Relaxed structures from a DFT study of Ni on Ta's site in LiTaO3 (R3c)

They can include metastable forms and reference structures, such as a clean host or a free molecule. Learned potentials proposed many of the starting structures, and made any amorphous part.

A periodic cell (Li38NiO114Ta37, charge -3, atomic moments summing to 2 μB), relaxed in r2SCAN:
190
Lattice="7.706 10.3812 4.6005 12.8434 -1.483 -4.6005 -5.1374 11.8642 -4.6005" pbc="T T T"
Li 7.707 10.381 -8.92
O 8.363 8.914 -7.544
O 6.111 10.547 -7.545
O 8.65 11.681 -7.544
Li 5.287 8.94 -6.817
Li 10.167 8.997 -6.817
Li 7.675 13.204 -6.819
Ta 10.273 5.937 -6.183
Ta 2.579 10.38 -6.183
Ni 7.708 10.381 -6.233
Ta 10.274 14.823 -6.183
O 12.206 3.007 -5.231
O 9.272 4.6 -5.232
O 6.776 5.727 -5.235
O 11.925 5.713 -5.232
O 4.457 7.437 -5.211
O 9.638 7.432 -5.196
O 6.647 9.013 -5.185
O 11.884 9.037 -5.21
O 1.558 9.063 -5.231
O 9.423 10.146 -5.184
O -0.926 10.174 -5.231
O 4.19 10.185 -5.195
O 1.922 11.919 -5.234
O 12.205 11.901 -5.235
O 7.054 11.983 -5.184
O 4.145 13.515 -5.234
O 9.298 13.526 -5.196
O 11.933 14.625 -5.233
O 6.785 14.669 -5.211
O 9.643 16.367 -5.232
O 11.846 17.962 -5.23
Li 10.282 2.959 -4.561
Li 7.706 7.463 -4.637
Li 5.183 11.843 -4.631
Li 10.237 11.837 -4.634
Li -0.005 11.862 -4.561
Li 12.849 16.319 -4.56
Li 2.574 7.437 -4.548
Li 12.824 7.405 -4.548
Li 7.727 16.298 -4.548
Ta 10.296 -0.034 -3.851
Ta 12.88 4.445 -3.898
Ta 7.704 4.457 -3.89
Ta -0.019 8.868 -3.898
Ta 5.247 8.901 -3.946
Ta 10.219 8.989 -3.946
Ta -2.605 13.346 -3.851
Ta 2.579 13.345 -3.89
Ta 7.657 13.251 -3.947
Ta 12.839 13.339 -3.89
Ta 10.262 17.828 -3.898
Ta 15.433 17.829 -3.851
O 8.608 -0.198 -2.929
O 5.798 1.535 -2.93
O 10.916 1.542 -2.926
O 3.579 3.121 -2.93
O 8.705 3.135 -2.931
O 13.852 3.112 -2.923
O 6.058 4.248 -2.935
O 11.208 4.246 -2.938
O 3.215 5.957 -2.909
O 8.357 5.974 -2.92
O 13.506 5.971 -2.926
O 6.13 7.548 -2.883
O 0.99 7.565 -2.925
O 11.31 7.574 -2.926
O -1.659 8.695 -2.923
O 3.476 8.664 -2.927
O 8.628 8.687 -2.897
O 13.786 8.702 -2.909
O 0.645 10.419 -2.938
O 5.781 10.431 -2.898
O 10.951 10.432 -2.884
O 16.06 10.436 -2.931
O -1.55 12.023 -2.924
O 3.568 12.022 -2.92
O 8.715 12.026 -2.897
O 13.845 12.019 -2.935
O 0.934 13.14 -2.931
O 11.2 13.146 -2.92
O 6.043 13.164 -2.884
O 16.325 13.15 -2.929
O -1.904 14.891 -2.93
O 3.221 14.877 -2.936
O 8.338 14.904 -2.927
O 13.484 14.868 -2.932
O 16.42 16.449 -2.928
O 1.001 16.459 -2.929
O 6.123 16.484 -2.908
O 11.271 16.479 -2.937
O 3.485 17.587 -2.931
O 8.628 17.607 -2.925
O 13.759 17.578 -2.925
O 10.931 19.336 -2.924
Li 7.717 1.488 -2.271
Li 0.01 5.926 -2.26
Li 5.137 5.923 -2.258
Li 15.414 5.94 -2.259
Li 10.288 5.951 -2.297
Li 2.583 10.359 -2.297
Li 7.708 10.38 -2.308
Li 12.853 10.382 -2.257
Li 0.003 14.817 -2.271
Li 5.133 14.834 -2.258
Li 10.253 14.828 -2.297
Li 15.402 14.834 -2.271
Li 7.7 19.273 -2.259
Ta 0.007 2.954 -1.576
Ta 5.138 2.954 -1.577
Ta 10.299 2.977 -1.593
Ta 7.705 7.415 -1.592
Ta 12.79 7.421 -1.621
Ta 17.99 7.423 -1.576
Ta 2.605 7.459 -1.621
Ta 0.001 11.837 -1.593
Ta 5.143 11.866 -1.592
Ta 10.278 11.859 -1.592
Ta 15.425 11.867 -1.578
Ta 2.562 16.319 -1.577
Ta 7.73 16.26 -1.62
Ta 12.824 16.326 -1.593
Ta 5.128 20.763 -1.576
O 1.935 0.046 -0.623
O 4.155 1.637 -0.64
O 1.668 2.766 -0.642
O 6.797 2.767 -0.631
O 4.501 4.5 -0.631
O 9.627 4.505 -0.634
O 1.569 6.1 -0.634
O 6.717 6.082 -0.61
O 11.846 6.081 -0.615
O 4.223 7.207 -0.615
O 9.356 7.21 -0.62
O 14.486 7.204 -0.635
O 1.917 8.948 -0.617
O 7.062 8.942 -0.613
O 12.201 8.95 -0.615
O 17.324 8.958 -0.643
O 4.139 10.54 -0.62
O 9.278 10.54 -0.612
O 14.406 10.543 -0.63
O 19.546 10.548 -0.623
O 1.661 11.658 -0.634
O 6.786 11.661 -0.613
O 11.927 11.671 -0.611
O 17.058 11.675 -0.641
O 4.482 13.39 -0.611
O 9.631 13.394 -0.621
O 14.759 13.399 -0.631
O 1.57 14.977 -0.63
O 6.703 14.987 -0.614
O 11.839 14.979 -0.633
O 4.22 16.099 -0.631
O 9.363 16.114 -0.616
O 1.913 17.83 -0.642
O 7.071 17.839 -0.635
O 4.134 19.419 -0.641
O 1.645 20.548 -0.623
Li 7.715 4.445 0.035
Li 2.583 4.457 0.022
Li 5.138 8.898 0.032
Li 10.277 8.894 0.032
Li 15.401 8.903 0.022
Li 2.565 13.342 0.035
Li 7.711 13.347 0.032
Li 12.846 13.352 0.035
Li 5.141 17.78 0.022
Ta 5.143 5.933 0.718
Ta 10.274 5.932 0.712
Ta 2.573 10.382 0.712
Ta 7.708 10.38 0.716
Ta 12.841 10.383 0.719
Ta 5.138 14.825 0.719
Ta 10.277 14.826 0.712
O 3.496 5.735 1.674
O 5.79 7.465 1.675
O 10.917 7.469 1.667
O 3.581 9.057 1.668
O 8.705 9.053 1.678
O 13.837 9.057 1.675
O 6.059 10.182 1.677
O 11.193 10.179 1.676
O 8.36 11.909 1.677
O 6.141 13.5 1.676
O 8.625 14.616 1.667
O 5.791 16.352 1.673
Li 7.705 7.404 2.355
Li 5.132 11.869 2.355
Li 10.285 11.866 2.355

A periodic cell (Li38NiO114Ta37, charge -3, atomic moments summing to 2 μB), relaxed in r2SCAN:
190
Lattice="7.706 10.3812 4.6005 12.8434 -1.483 -4.6005 -5.1374 11.8642 -4.6005" pbc="T T T"
Li 7.705 10.386 -8.962
O 8.371 8.916 -7.538
O 6.104 10.542 -7.538
O 8.643 11.692 -7.538
Li 5.25 8.945 -6.813
Li 10.179 8.973 -6.81
Li 7.692 13.234 -6.816
Ni 7.707 10.383 -6.276
Ta 10.274 5.93 -6.185
Ta 2.566 10.384 -6.185
Ta 10.279 14.833 -6.185
O 12.205 3.01 -5.224
O 9.272 4.603 -5.223
O 6.779 5.733 -5.227
O 11.927 5.717 -5.23
O 4.469 7.449 -5.215
O 9.644 7.438 -5.205
O 11.867 9.047 -5.214
O 1.556 9.061 -5.229
O -0.928 10.177 -5.223
O 4.187 10.179 -5.205
O 1.92 11.919 -5.224
O 12.198 11.906 -5.228
O 4.144 13.511 -5.228
O 9.288 13.534 -5.205
O 11.931 14.629 -5.224
O 6.784 14.654 -5.215
O 9.638 16.372 -5.23
O 11.845 17.965 -5.222
O 6.685 9.063 -5.103
O 9.36 10.159 -5.102
O 7.073 11.926 -5.1
Li 5.165 11.832 -4.663
Li 10.28 2.96 -4.564
Li 12.835 7.407 -4.55
Li 7.72 7.456 -4.639
Li -0.007 11.865 -4.562
Li 10.236 11.86 -4.633
Li 7.72 16.311 -4.55
Li 12.849 16.321 -4.562
Li 2.566 7.429 -4.55
Ta 12.869 4.443 -3.894
Ta 7.703 4.466 -3.876
Ta -0.02 8.882 -3.893
Ta 5.206 8.891 -3.924
Ta 10.247 8.963 -3.924
Ta 2.583 13.343 -3.875
Ta 7.664 13.295 -3.925
Ta 12.831 13.338 -3.875
Ta 10.268 17.823 -3.893
Ta 10.291 -0.033 -3.847
Ta -2.607 13.351 -3.846
Ta 15.433 17.831 -3.846
Li 7.707 10.387 -3.681
O 8.606 -0.193 -2.922
O 5.794 1.537 -2.927
O 10.92 1.536 -2.91
O 3.576 3.124 -2.924
O 8.706 3.133 -2.926
O 13.846 3.116 -2.918
O 6.055 4.247 -2.93
O 11.203 4.249 -2.932
O 3.212 5.965 -2.913
O 8.345 5.977 -2.91
O 13.504 5.972 -2.923
O 0.986 7.569 -2.921
O 6.109 7.555 -2.859
O 11.306 7.566 -2.919
O -1.659 8.702 -2.919
O 3.466 8.675 -2.921
O 8.623 8.673 -2.914
O 13.78 8.702 -2.912
O 0.646 10.424 -2.932
O 5.767 10.443 -2.913
O 10.954 10.414 -2.859
O 16.058 10.438 -2.926
O -1.563 12.025 -2.909
O 3.57 12.035 -2.908
O 8.73 12.033 -2.915
O 13.846 12.022 -2.929
O 0.927 13.143 -2.927
O 11.203 13.139 -2.91
O 6.058 13.183 -2.856
O 16.323 13.152 -2.926
O -1.904 14.894 -2.923
O 3.217 14.882 -2.932
O 8.347 14.911 -2.921
O 13.485 14.875 -2.927
O 1 16.463 -2.925
O 6.126 16.485 -2.911
O 11.27 16.479 -2.93
O 16.416 16.451 -2.921
O 3.485 17.59 -2.926
O 8.628 17.611 -2.922
O 13.762 17.589 -2.91
O 10.931 19.335 -2.92
Li 7.71 1.49 -2.264
Li 0 5.924 -2.262
Li 15.419 5.938 -2.262
Li 10.275 5.951 -2.279
Li 2.584 10.372 -2.278
Li 0.003 14.824 -2.265
Li 10.259 14.822 -2.278
Li 15.404 14.832 -2.265
Li 7.697 19.284 -2.261
Li 5.136 5.921 -2.247
Li 12.854 10.386 -2.246
Li 5.127 14.839 -2.246
Ta 0.008 2.948 -1.573
Ta 5.139 2.953 -1.57
Ta 10.287 2.974 -1.593
Ta 2.591 7.448 -1.609
Ta 12.806 7.42 -1.608
Ta 17.994 7.432 -1.572
Ta 7.692 7.463 -1.583
Ta 10.241 11.829 -1.583
Ta -0.001 11.852 -1.591
Ta 5.186 11.855 -1.585
Ta 15.424 11.873 -1.57
Ta 2.557 16.321 -1.571
Ta 7.723 16.28 -1.608
Ta 12.833 16.322 -1.592
Ta 5.117 20.766 -1.572
O 1.93 0.05 -0.612
O 4.152 1.64 -0.632
O 1.667 2.773 -0.63
O 6.795 2.767 -0.627
O 4.499 4.502 -0.628
O 9.629 4.504 -0.63
O 1.569 6.099 -0.628
O 6.713 6.093 -0.608
O 11.845 6.086 -0.612
O 4.214 7.211 -0.61
O 9.35 7.213 -0.619
O 14.487 7.21 -0.628
O 12.202 8.946 -0.61
O 1.917 8.951 -0.614
O 17.318 8.959 -0.631
O 4.139 10.547 -0.618
O 14.406 10.546 -0.626
O 19.546 10.548 -0.611
O 1.653 11.661 -0.628
O 11.919 11.668 -0.609
O 17.057 11.677 -0.632
O 4.49 13.39 -0.61
O 9.631 13.392 -0.62
O 14.759 13.403 -0.628
O 1.567 14.981 -0.626
O 6.707 14.995 -0.608
O 11.839 14.987 -0.628
O 4.217 16.103 -0.628
O 9.361 16.116 -0.613
O 1.913 17.835 -0.634
O 7.066 17.843 -0.629
O 4.136 19.418 -0.629
O 1.645 20.554 -0.611
O 7.038 8.914 -0.538
O 9.314 10.538 -0.538
O 6.769 11.697 -0.538
Li 2.583 4.457 0.031
Li 7.71 4.453 0.032
Li 15.4 8.908 0.031
Li 2.571 13.345 0.032
Li 12.841 13.349 0.032
Li 5.137 17.781 0.032
Li 5.123 8.902 0.054
Li 10.281 8.885 0.054
Li 7.716 13.36 0.055
Ta 5.153 5.937 0.714
Ta 10.268 5.938 0.715
Ta 2.577 10.387 0.715
Ta 7.705 10.382 0.698
Ta 12.832 10.394 0.714
Ta 5.132 14.817 0.713
Ta 10.274 14.823 0.715
O 3.496 5.734 1.673
O 5.781 7.461 1.691
O 10.916 7.471 1.672
O 3.578 9.061 1.674
O 8.703 9.061 1.702
O 13.838 9.062 1.674
O 6.062 10.182 1.701
O 11.2 10.178 1.691
O 8.354 11.909 1.7
O 6.137 13.513 1.692
O 8.624 14.62 1.673
O 5.784 16.356 1.672
Li 7.703 7.411 2.351
Li 5.135 11.87 2.351
Li 10.279 11.865 2.351

A periodic cell (Li16NiO48Ta15, charge -1), relaxed in r2SCAN with forces of up to 0.23 eV/Å left:
80
Lattice="5.1374 -8.8982 0 -5.1374 -8.8982 0 -5.1374 -2.9661 -9.201" pbc="T T T"
Li -5.135 -11.842 -9.18
Li -7.68 -7.423 -9.18
Li -2.582 -7.428 -9.178
Li 0.002 -11.862 -8.986
Ta -5.139 -14.832 -8.479
Ta -7.735 -10.398 -8.469
Ta -2.539 -10.406 -8.466
Ta -5.131 -5.897 -8.464
O -4.199 -19.568 -7.453
O -4.148 -16.161 -7.508
O -6.781 -15.018 -7.508
O -1.653 -15.045 -7.533
O -4.473 -13.307 -7.514
O -6.691 -11.706 -7.53
O -1.501 -11.652 -7.451
O -4.202 -10.592 -7.513
O -7.066 -8.855 -7.519
O -1.922 -8.837 -7.54
O -4.135 -7.247 -7.514
O -4.564 -4.377 -7.443
Li -5.136 -8.899 -6.88
Li -2.436 -13.306 -6.822
Li -0.027 -9.025 -6.824
Li -2.664 -4.361 -6.819
Ni 0.003 -11.859 -6.255
Ta -2.57 -16.317 -6.192
Ta -5.135 -11.871 -6.192
Ta -2.567 -7.419 -6.193
O -3.542 -17.628 -5.2
O -3.19 -14.771 -5.236
O -6.16 -13.177 -5.233
O -0.995 -13.092 -5.245
O -3.517 -12.052 -5.193
O -0.576 -10.389 -5.244
O -5.788 -10.33 -5.229
O -3.566 -8.75 -5.227
O -0.921 -7.651 -5.231
O -6.052 -7.613 -5.223
O -3.211 -5.915 -5.201
O -3.572 -3.206 -5.242
Li 0.002 -14.764 -4.676
Li -2.513 -10.412 -4.662
Li 2.521 -10.41 -4.668
Li 0.002 -5.932 -4.528
Ta -2.492 -13.323 -3.939
Ta -0.011 -8.976 -3.934
Ta -5.138 -8.9 -3.884
Ta -2.629 -4.399 -3.937
O -1.923 -2.891 -2.952
O -1.641 -17.981 -2.906
O -1.541 -14.681 -2.948
O -4.163 -13.57 -2.93
O 0.932 -13.554 -2.884
O -1.927 -11.822 -2.884
O -4.152 -10.229 -2.905
O 1.002 -10.216 -2.884
O -1.663 -9.12 -2.947
O -4.47 -7.38 -2.91
O 0.613 -7.397 -2.933
O -1.57 -5.72 -2.93
Li 0.001 -11.865 -2.272
Li -2.539 -7.389 -2.283
Li 2.537 -7.406 -2.277
Li 0.013 -2.999 -2.279
Ta -0.009 -14.842 -1.592
Ta -2.568 -10.372 -1.591
Ta 2.582 -10.39 -1.59
Ta 0.004 -5.931 -1.618
O -1.002 -16.163 -0.619
O -0.65 -13.302 -0.621
O -3.556 -11.673 -0.573
O 1.578 -11.712 -0.619
O -0.919 -10.575 -0.614
O 1.946 -8.874 -0.582
O -3.216 -8.843 -0.621
O -1.025 -7.234 -0.62
O 1.641 -6.169 -0.615
O -3.522 -6.14 -0.573
O -0.615 -4.386 -0.624
O -0.914 -1.683 -0.611

A periodic cell (Li16NiO48Ta15, charge -2, atomic moments summing to 1 μB), relaxed in r2SCAN with forces of up to 0.38 eV/Å left:
80
Lattice="5.1374 -8.8982 0 -5.1374 -8.8982 0 -5.1374 -2.9661 -9.201" pbc="T T T"
Li -5.141 -11.828 -9.193
Li -7.661 -7.425 -9.192
Li -2.59 -7.45 -9.187
Li 0.011 -11.898 -8.932
Ta -5.141 -14.833 -8.48
Ta -7.741 -10.4 -8.461
Ta -2.533 -10.406 -8.455
Ta -5.115 -5.931 -8.482
O -4.483 -4.457 -7.558
O -4.149 -16.161 -7.51
O -1.649 -15.058 -7.534
O -6.785 -15.021 -7.516
O -4.472 -13.31 -7.513
O -6.683 -11.707 -7.528
O -1.509 -11.663 -7.468
O -4.202 -10.592 -7.512
O -7.065 -8.857 -7.514
O -1.908 -8.841 -7.528
O -4.124 -7.29 -7.53
O -4.184 -19.559 -7.447
Li -5.134 -8.903 -6.901
Li -2.397 -13.308 -6.826
Li -0.026 -9.055 -6.794
Li -2.686 -4.352 -6.83
Ta -2.575 -16.312 -6.192
Ta -5.132 -11.875 -6.19
Ni 0.001 -11.864 -6.244
Ta -2.557 -7.413 -6.186
O -3.549 -17.617 -5.201
O -3.192 -14.768 -5.236
O -6.147 -13.18 -5.231
O -1.008 -13.122 -5.23
O -3.512 -12.043 -5.196
O -5.787 -10.328 -5.23
O -0.649 -10.256 -5.187
O -3.564 -8.741 -5.219
O -6.054 -7.612 -5.221
O -0.929 -7.577 -5.208
O -3.23 -5.906 -5.218
O -3.548 -3.216 -5.222
Li -0.002 -14.756 -4.676
Li 2.496 -10.413 -4.667
Li -2.517 -10.392 -4.636
Li 0.014 -5.916 -4.499
Ta -2.479 -13.314 -3.939
Ta -0.052 -8.982 -3.939
Ta -5.14 -8.896 -3.889
Ta -2.635 -4.392 -3.942
O -1.638 -17.978 -2.905
O -1.547 -14.677 -2.928
O -4.167 -13.558 -2.941
O 0.925 -13.557 -2.883
O -1.91 -11.8 -2.902
O -4.148 -10.22 -2.915
O 1.003 -10.207 -2.883
O -1.669 -9.08 -2.879
O -4.477 -7.38 -2.908
O 0.628 -7.364 -2.939
O -1.573 -5.727 -2.944
O -1.925 -2.892 -2.946
Li 0.007 -11.856 -2.291
Li -2.53 -7.368 -2.257
Li 2.515 -7.394 -2.264
Li 0.012 -3.017 -2.271
Ta -0.008 -14.847 -1.589
Ta -2.575 -10.375 -1.588
Ta 2.58 -10.388 -1.593
Ta 0.01 -5.949 -1.639
O -0.634 -4.407 -0.663
O -0.994 -16.166 -0.609
O -0.646 -13.307 -0.618
O -3.56 -11.724 -0.638
O 1.57 -11.709 -0.618
O -0.926 -10.582 -0.605
O -3.229 -8.861 -0.597
O 1.946 -8.868 -0.586
O -1.026 -7.241 -0.625
O 1.648 -6.169 -0.621
O -3.513 -6.145 -0.584
O -0.923 -1.698 -0.621

A periodic cell (Li16NiO48Ta15, atomic moments summing to 0.8 μB), relaxed in r2SCAN with forces of up to 0.22 eV/Å left:
80
Lattice="5.1374 -8.8982 0 -5.1374 -8.8982 0 -5.1374 -2.9661 -9.201" pbc="T T T"
Li -7.691 -7.428 -9.151
Li -5.114 -11.86 -9.142
Li -0.012 -11.871 -9.109
Li -2.599 -7.431 -9.144
Ta -5.158 -14.84 -8.496
Ta -7.759 -10.418 -8.459
Ta -2.524 -10.411 -8.463
Ta -5.122 -5.872 -8.466
O -4.138 -16.125 -7.468
O -6.786 -15.026 -7.49
O -1.622 -15.006 -7.5
O -4.514 -13.294 -7.503
O -6.721 -11.685 -7.478
O -4.196 -10.603 -7.507
O -1.922 -8.853 -7.516
O -7.081 -8.845 -7.521
O -4.133 -7.235 -7.508
O -4.511 -4.338 -7.476
O -4.241 -19.529 -7.435
O -1.507 -11.692 -7.445
Li -2.594 -13.325 -6.942
Li -5.129 -8.907 -6.853
Li -0.015 -8.95 -6.826
Li -2.629 -4.412 -6.821
Ni 0.031 -11.844 -6.305
Ta -2.536 -16.325 -6.205
Ta -5.132 -11.861 -6.192
Ta -2.582 -7.427 -6.192
O -3.545 -17.589 -5.187
O -3.097 -14.706 -5.239
O -6.153 -13.17 -5.2
O -0.794 -13.092 -5.215
O -3.469 -12.079 -5.218
O -0.565 -10.427 -5.172
O -5.768 -10.331 -5.216
O -3.562 -8.746 -5.212
O -6.043 -7.629 -5.217
O -0.918 -7.65 -5.229
O -3.197 -5.9 -5.204
O -3.591 -3.162 -5.174
Li -2.518 -10.406 -4.658
Li 2.546 -10.381 -4.617
Li -5.09 -5.988 -4.593
Li -0.018 -5.95 -4.576
Ta -0.001 -8.905 -3.915
Ta -2.594 -4.451 -3.912
Ta -2.671 -13.339 -3.831
Ta -5.138 -8.912 -3.848
Li 0.049 -11.787 -3.486
O -1.636 -18.006 -2.895
O -1.594 -14.637 -2.916
O 0.88 -13.553 -2.94
O -4.258 -13.522 -2.889
O -1.904 -11.814 -2.942
O -4.131 -10.225 -2.891
O 1.016 -10.18 -2.888
O -1.642 -9.109 -2.926
O -4.506 -7.359 -2.909
O 0.62 -7.343 -2.929
O -1.599 -5.748 -2.882
O -1.951 -2.915 -2.925
Li -2.599 -7.43 -2.275
Li 2.561 -7.434 -2.254
Li -0.04 -2.932 -2.222
Ta -0.02 -14.79 -1.581
Ta -2.519 -10.389 -1.587
Ta 2.536 -10.422 -1.572
Ta -0.037 -5.961 -1.53
O -1.016 -16.145 -0.624
O -3.55 -11.682 -0.59
O -0.936 -10.544 -0.55
O 1.952 -8.869 -0.574
O -3.202 -8.847 -0.613
O -1.026 -7.265 -0.574
O 1.62 -6.159 -0.591
O -3.536 -6.142 -0.568
O -0.63 -4.399 -0.588
O -0.916 -1.698 -0.619
O -0.677 -13.329 -0.547
O 1.607 -11.713 -0.538

A periodic cell (Li16NiO48Ta15, charge -5), relaxed in r2SCAN with forces of up to 0.34 eV/Å left:
80
Lattice="5.1374 -8.8982 0 -5.1374 -8.8982 0 -5.1374 -2.9661 -9.201" pbc="T T T"
Li -5.143 -11.786 -9.171
Li -2.624 -7.455 -9.164
Li -7.639 -7.422 -9.178
Li 0.001 -11.852 -8.889
Ta -5.128 -14.838 -8.519
Ta -7.753 -10.374 -8.479
Ta -2.529 -10.416 -8.478
Ta -5.109 -5.878 -8.476
O -4.222 -19.396 -7.586
O -1.612 -11.75 -7.586
O -4.419 -4.428 -7.568
O -4.15 -16.167 -7.49
O -6.781 -15.006 -7.472
O -1.637 -15.027 -7.482
O -4.489 -13.32 -7.465
O -6.716 -11.691 -7.482
O -4.238 -10.579 -7.516
O -1.934 -8.864 -7.467
O -7.038 -8.833 -7.522
O -4.129 -7.276 -7.52
Li -5.126 -8.891 -6.895
Li -2.394 -13.29 -6.787
Li -0.043 -9.055 -6.786
Li -2.692 -4.314 -6.767
Ni 0.004 -11.839 -6.257
Ta -2.579 -16.296 -6.205
Ta -5.128 -11.88 -6.214
Ta -2.544 -7.389 -6.205
O -3.548 -17.645 -5.21
O -3.252 -14.801 -5.21
O -6.125 -13.185 -5.194
O -3.498 -12.038 -5.192
O -5.787 -10.334 -5.199
O -3.568 -8.718 -5.184
O -6.069 -7.616 -5.202
O -0.911 -7.596 -5.212
O -3.245 -5.903 -5.195
O -1.039 -13.26 -5.117
O -0.684 -10.308 -5.084
O -3.443 -3.167 -5.1
Li -0.001 -14.799 -4.622
Li -2.545 -10.375 -4.639
Li 2.55 -10.392 -4.631
Li -0.008 -5.918 -4.46
Ta -2.506 -13.333 -3.935
Ta -0.014 -8.956 -3.938
Ta -5.131 -8.908 -3.887
Ta -2.602 -4.394 -3.926
Li 0.009 -11.854 -3.742
O -1.648 -18.005 -2.894
O -4.245 -13.562 -2.939
O 0.877 -13.546 -2.917
O -1.915 -11.794 -2.908
O 1.03 -10.253 -2.923
O -4.136 -10.217 -2.899
O -4.516 -7.376 -2.885
O 0.658 -7.378 -2.919
O -1.564 -5.807 -2.947
O -1.607 -14.685 -2.842
O -1.641 -9.066 -2.842
O -1.896 -2.965 -2.814
Li -2.539 -7.362 -2.217
Li 2.515 -7.403 -2.209
Li 0.03 -3.005 -2.212
Ta -0.017 -14.789 -1.594
Ta -2.515 -10.372 -1.59
Ta 2.559 -10.401 -1.593
Ta -0.001 -5.922 -1.633
O -3.472 -6.093 -0.663
O -0.993 -16.151 -0.592
O -3.546 -11.72 -0.635
O -3.225 -8.858 -0.601
O 1.884 -8.872 -0.619
O -1.015 -7.249 -0.645
O 1.643 -6.158 -0.64
O -0.636 -4.402 -0.63
O -0.917 -1.675 -0.605
O -0.688 -13.336 -0.519
O 1.611 -11.698 -0.511
O -0.932 -10.539 -0.524
